First-principles data

| compound | symmetry | case | theory | theoretical band gap [eV] | experimental value |
|---|---|---|---|---|---|
| ordered HfS0.5Se1.5 | Pm | 2D form, 1-layer slab | HSE06@PBE | 1.47 | bulk HfS0.5Se1.5 (alloy, P-3m1): band gap 1.35 eV (300 K, optical absorption edge) |